First-principles data

[DFT-LDA] GeSi5N8 in I-4, neutral silicon vacancy (site 1 of 2), 28-atom cell: net spin moment of the cell = 4 μB, largest spin moment on one atom = 0.467 μB
[Vashishta (force field)] low cristobalite (SiO2), (001) surface, 8.8 Å film: surface energy = 0.3 J/m² [lab value: SiO2 (amorphous): mean surface energy 0.27 J/m² (surface enthalpy)]
[DFT (PBEsol)] CsGeI3 in R3m: volume = 41 Å³ per atom [lab value: volume 42.79 Å³/atom (293 K, diffraction)]
[r2SCAN meta-GGA] CuTe in Fm-3m, (110) surface, 7.6 Å film: work function = 4.9 eV
[r2SCAN meta-GGA] ScGaN2 in P3m1, (11-20) surface, 5.0 Å film: calculated band gap = 1.9 eV
[DFT (PBEsol)] TiCrBr6, ultrathin sheet: ionization potential = 5.0 eV
[MACE-MPA-0 (machine-learned potential)] MgZnSe2 in R3m (remark: without LO-TO splitting): highest zone-center phonon frequency = 277 cm⁻¹
[MACE-MPA-0 (machine-learned potential)] NiZnInBi in P3m1: volume = 21 Å³ per atom
[rev-vdW-DF2] WMo in Cmmm, (010) surface, 6.7 Å film: work function = 5.0 eV
[HSE06@PBE] Cd3SeTe2 in Imm2, (010) surface, 20.6 Å film: ionization potential = 5.7 eV
[HSE06@PBE] Zn5S3Se2 in Cm: calculated widest gap near the Fermi level = 2.341 eV, calculated gap between filled and empty levels = 2.341 eV
[HSE06@PBE] CdHgS2 in Pmn21, (100) surface, 6.2 Å film: calculated band gap = 2.5 eV
[rev-vdW-DF2] MoReS4 in Cc: density of states within about 0.4 eV of the Fermi level = 0.488 states/eV per atom
[DFT (PBEsol)] TiS3, neutral S vacancy (3-fold site) in a sheet, 32-atom cell, S-rich: formation energy = 0.5 eV
[MACE-MPA-0 (machine-learned potential)] YSc4N5 in C2/m, (100) surface, 13.9 Å film: surface energy = 2.6 J/m²
[SevenNet-l3i5 (machine-learned potential)] SrAu2 in P6/mmm, (11-20) surface, 4.8 Å film: surface energy = 0.6 J/m²